Computed values

At the r²SCAN+rVV10 level, Cs3TbF6 (No. 225) shows a ρ of 4.63 g cm⁻³ and a ΔE vs. competing phases of 50 meV atom⁻¹.
At the DFT-HSE06 level, CdZnMnTe3 (No. 44) shows a maximum local magnetic moment of 4.50 μB and a spontaneous magnetization of 0.00 T.
At the PBEsol+DMFT at 600 K with a fixed double counting, paramagnetic level, Ti2NbPd (No. 225) (double counting: fixed, bands: pbesol, kelvin: 600) shows a DMFT gap in the paramagnetic phase of 0.0 eV, a mass enhancement m*/m from DFT+DMFT of 1.14, a Sommerfeld parameter γ per f.u. in dynamical mean-field theory (DMFT) of 13.6 mJ/(mol K²), a long-lived local magnetic moment (DMFT) of 0.21 μB and an instantaneous local moment (DFT+DMFT) of 1.765 μB.
At the diffusion Monte Carlo on cohesion (with LDA's fixed nodes) level, Na5IO6 (No. 12) shows an E_coh (DMC) of 3.37 eV/atom.
At the the RPA on formation and cohesion (on r²SCAN's orbitals) level, Mg2Pt3Sn2 (R3m) (remark: from white Sn) shows a formation energy from exact exchange plus RPA correlation (EXX+RPA) of -0.72 eV/atom.
At the DFT-r2SCAN level, Ti2NbSi (Cmcm) shows a volume of 16.3 A^3/atom.
According to r²SCAN+U, Ni2SiO4 spinel has a theoretical energy band gap of 3.68 eV.
According to DFT-r2SCAN, SrTe2 (I4/mcm) has a shear modulus of 20.9 GPa and an E of 52.2 GPa.
When HfMnP (Pnma) is measured, the saturation moment per atom is 0.6667 μB (orthorhombic TiNiSi-type, 2 K, magnetometry). At the DFT-r2SCAN level, HfMnP (Pnma) shows a magnetic moment of 0.69 μB/atom.
According to DFT-r2SCAN, Th2GeN2 (No. 139) has a shear modulus of 25 GPa and an E of 67 GPa.
According to DFT-r2SCAN, Fe4Co (No. 65) has a ΔEf of -0.10 eV/atom.
At the r²SCAN+DMFT at 600 K with a fixed double counting, paramagnetic level, Li2Ni2Si (No. 166) shows a DMFT gap in the paramagnetic phase of 0.0 eV, a mass enhancement m*/m from DFT+DMFT of 1.16, a largest instantaneous local magnetic moment along one axis from DMFT of 0.92 μB and a maximum persistent local magnetic moment along one axis in the paramagnetic state (DMFT) of 0.04 μB.
At the r²SCAN+U level, BaZnCoF7 (P21/c) shows a B0 of 68 GPa.
At the DFT-r2SCAN level, Mg3Ni7As4 (No. 12) shows a ΔEf of -0.37 eV/atom.
At the r²SCAN+DMFT at 600 K with a fixed double counting level, FeCo2Sn3 (No. 51) shows a magnetic-ion contribution to the states at the poorer edge of the DMFT gap (0 if there is no gap or a wide band sets it) of 0.00 % and a mean long-time local moment on iron in dynamical mean-field theory of 1.45 μB.
At the DFT-r2SCAN level, Ti2GeC MAX phase (10-10) shows a specific surface energy of 1.83 J/m².
At the diffusion Monte Carlo on cohesion (with LDA's fixed nodes, against r²SCAN) level, BaSe2O5 (P21/c) shows a DMC correction to E_coh of -0.12 eV/atom.
At the DFT-r2SCAN level, GaAl2N3 (010) (No. 8) shows a specific surface energy of 2.31 J/m².
At the DFT-r2SCAN level, GdTaC2 (R-3m) (remark: the magnetic order is undecided) shows a magnetic moment of 0.00 μB/atom.
According to DFT-r2SCAN, TlBi2F7 (110) (No. 14) has a specific surface energy of 0.27 J/m².
When LiMgN (alloy, Fm-3m) is measured, the band gap is 3.3 eV. According to DFT-HSE06, orthorhombic LiMgN has a theoretical energy band gap of 3.48 eV.
According to DFT-HSE06, GdCuO2 (No. 166) has a theoretical energy band gap of 3.89 eV.
At the r²SCAN+rVV10 level, Ca6SnO8 (No. 225) (without spin polarization) shows a ρ of 3.78 g cm⁻³ and a cohesive energy (E_coh) of 5.67 eV/atom.
According to PBEsol+DMFT at 600 K with U = 5 eV, paramagnetic, Mg2Ru2O7 (I4122) (u: 5.0, double counting: following, bands: pbesol, kelvin: 600) has a DMFT gap in the paramagnetic phase of 0.0 eV, a maximum persistent local magnetic moment along one axis in the paramagnetic state (DMFT) of 0.86 μB and a largest instantaneous local magnetic moment along one axis from DMFT of 1.89 μB.